{"formula": "BaZn2Ti2O7", "sg": "Imm2, #44", "xc": "DFT-r2SCAN", "largest Pockels coefficient [pm/V]": 13.1, "largest n3r [pm/V]": 129, "largest n3r over the permittivity along the field [pm/V]": 5.10}
{"formula": "Dy3InC", "sg": "Pm-3m", "case": "holes", "xc": "DFT-HSE06", "Seebeck coefficient at 300 K (doping 1e+18 per cm³) [μV/K]": -30, "Seebeck coefficient at 300 K (doping 1e+19 per cm³) [μV/K]": -28, "Seebeck coefficient at 300 K (doping 1e+20 per cm³) [μV/K]": 3, "Seebeck coefficient at 300 K (doping 1e+21 per cm³) [μV/K]": 50}
{"formula": "Ba2MnSe3", "sg": "Pnma, #62", "xc": "r²SCAN+rVV10", "remark": "without LO-TO splitting", "highest zone-center phonon [cm⁻¹]": 235}
{"formula": "AgNi2VS4", "sg": "P-42m, #111", "xc": "DFT-r2SCAN", "rms displacement along one axis at 0 K (Ag) [Å]": 0.054, "rms displacement along one axis at 0 K (Ni) [Å]": 0.053, "rms displacement along one axis at 0 K (V) [Å]": 0.042, "rms displacement along one axis at 0 K (S) [Å]": 0.054}
{"formula": "Bi2Te2S", "sg": "R3m, #160", "xc": "DFT-r2SCAN", "remark": "signs depend on the cell's orientation", "second-harmonic coefficient (d22) [pm/V]": 275, "second-harmonic coefficient (d31) [pm/V]": 167, "second-harmonic coefficient (d33) [pm/V]": 117}
{"formula": "AgNiAlF6", "sg": "P-31c, #163", "case": "at 600 K", "xc": "r²SCAN+U", "cubic forces at classical thermal displacements percent of harmonic": 25, "four phonon percent of heat carrying phonons scattering": 26, "tunnelling percent of conductivity": 36}
{"formula": "CsCuO2", "sg": "Cmcm, #63", "xc": "DFT-r2SCAN", "volume [Å³ per atom]": 21.9, "lab value": "volume = 21.59 Å³/atom (diffraction)"}
{"formula": "Ba2DyBiO6", "sg": "Fm-3m, #225", "xc": "DFT-r2SCAN", "formation energy [eV per atom]": -2.68}
{"formula": "alpha-ThC2", "sg": "C2/c", "xc": "DFT-r2SCAN", "rms displacement along one axis at 298 K (Th) [Å]": 0.069, "rms displacement along one axis at 298 K (C) [Å]": 0.082}
{"formula": "SnH5C2PO3", "sg": "Cc", "xc": "r²SCAN+rVV10", "mean phonon frequency (Sn) [cm-1]": 124, "mean phonon frequency (H) [cm-1]": 1631, "mean phonon frequency (C) [cm-1]": 738, "mean phonon frequency (P) [cm-1]": 607, "mean phonon frequency (O) [cm-1]": 480}
{"formula": "SrZn2", "sg": "Imma", "xc": "DFT-r2SCAN", "percent change of axes for 1 percent of volume (a)": 0.22, "percent change of axes for 1 percent of volume (b)": 0.33, "percent change of axes for 1 percent of volume (c)": 0.45}
{"formula": "Na2CO3", "sg": "C2/m, #12", "case": "n-type carriers", "xc": "r²SCAN + SOC", "Seebeck coefficient at 300 K (doping 1e+18 per cm³) [μV/K]": -431, "Seebeck coefficient at 300 K (doping 1e+19 per cm³) [μV/K]": -238, "Seebeck coefficient at 300 K (doping 1e+20 per cm³) [μV/K]": -82}
{"formula": "Ag2HfAs2O6", "sg": "C2/m, #12", "case": "n-type carriers", "xc": "r²SCAN + SOC", "Seebeck coefficient at 600 K (doping 1e+18 per cm³) [μV/K]": -510, "Seebeck coefficient at 600 K (doping 1e+19 per cm³) [μV/K]": -314, "Seebeck coefficient at 600 K (doping 1e+20 per cm³) [μV/K]": -138, "Seebeck coefficient at 600 K (doping 1e+21 per cm³) [μV/K]": -46}
{"formula": "YAl3O6", "sg": "C2/c, #15", "xc": "DFT-r2SCAN", "remark": "without LO-TO splitting", "highest zone-center phonon [cm⁻¹]": 892}
{"formula": "ordered Hf0.5Ti0.5O2", "sg": "P2/c, #13", "xc": "DFT-r2SCAN", "rms displacement along one axis at 0 K (Hf) [Å]": 0.028, "rms displacement along one axis at 0 K (Ti) [Å]": 0.037, "rms displacement along one axis at 0 K (O) [Å]": 0.053}
{"formula": "Zr2Pd2InSb", "sg": "I-42d, #122", "xc": "DFT-r2SCAN", "elastic constant (C11) [GPa]": 192, "elastic constant (C12) [GPa]": 93.2, "elastic constant (C13) [GPa]": 93.5, "elastic constant (C33) [GPa]": 188, "elastic constant (C44) [GPa]": 64.5, "elastic constant (C66) [GPa]": 64.4}
{"formula": "ZnGa2Te2S2", "sg": "P1, #1", "xc": "r²SCAN+rVV10 and r²SCAN", "mean longitudinal polar phonon [meV]": 33}
{"formula": "SrGaGe", "sg": "P63/mmc", "xc": "DFT-r2SCAN", "rms displacement at 298 K (Sr, c) [Å]": 0.098, "rms displacement at 298 K (Sr, perpendicular to c) [Å]": 0.099, "rms displacement at 298 K (Ga, c) [Å]": 0.146, "rms displacement at 298 K (Ga, perpendicular to c) [Å]": 0.087, "rms displacement at 298 K (Ge, c) [Å]": 0.118, "rms displacement at 298 K (Ge, perpendicular to c) [Å]": 0.084}
{"formula": "Y3ScO6", "sg": "Ia-3, #206", "xc": "DFT-r2SCAN", "static dielectric constant": 14.5}
{"formula": "RbSm2CuSe4", "sg": "Cmcm, #63", "xc": "r²SCAN+rVV10", "rms displacement at 298 K (Cu, a) [Å]": 0.129, "rms displacement at 298 K (Cu, b) [Å]": 0.122, "rms displacement at 298 K (Cu, c) [Å]": 0.114, "rms displacement at 298 K (Se, a) [Å]": 0.090, "rms displacement at 298 K (Se, b) [Å]": 0.100, "rms displacement at 298 K (Se, c) [Å]": 0.106}
{"formula": "BaCuScTeSe2", "sg": "Cmcm, #63", "case": "holes", "xc": "r²SCAN + SOC", "remark": "The undoped crystal's own electrons and holes change the coefficient by 10 μV/K or more up to 10¹⁸ per cm³ at 600 K and up to 10¹⁹ at 900 K, and the second set's often at heavier doping and lower temperature too. Those values hang on the gap, and on giving electrons and holes the same relaxation time. r2SCAN usually makes a gap too narrow. HSE06 gives these bands a gap of 0.93 eV", "Seebeck coefficient at 900 K (doping 1e+18 per cm³) [μV/K]": 118, "Seebeck coefficient at 900 K (doping 1e+19 per cm³) [μV/K]": 304, "Seebeck coefficient at 900 K (doping 1e+20 per cm³) [μV/K]": 203, "Seebeck coefficient at 900 K (doping 1e+21 per cm³) [μV/K]": 75}
{"formula": "Ni3PdO6", "sg": "R3, #146", "case": "at 300 K", "xc": "r²SCAN+U", "lattice thermal conductivity (a) [W/(m K)]": 21, "lattice thermal conductivity (b) [W/(m K)]": 21, "lattice thermal conductivity (c) [W/(m K)]": 18}
{"formula": "Ga4As3N", "sg": "P-43m, #215", "case": "arsenic 3d core state, reference: arsenic, in space group 166", "xc": "DFT-r2SCAN", "binding energy from the Fermi level [eV]": 40.05, "binding energy shift [eV]": -1.65, "initial state part of the shift [eV]": -1.73, "screening part of the shift [eV]": 0.09}
{"formula": "Cu2CdSnSeS3", "sg": "Cm, #8", "case": "at 300 K", "xc": "DFT-r2SCAN", "frequency below which heat is carried in 100 nm grains (50%) [cm-1]": 40, "frequency below which heat is carried in 100 nm grains (90%) [cm-1]": 82}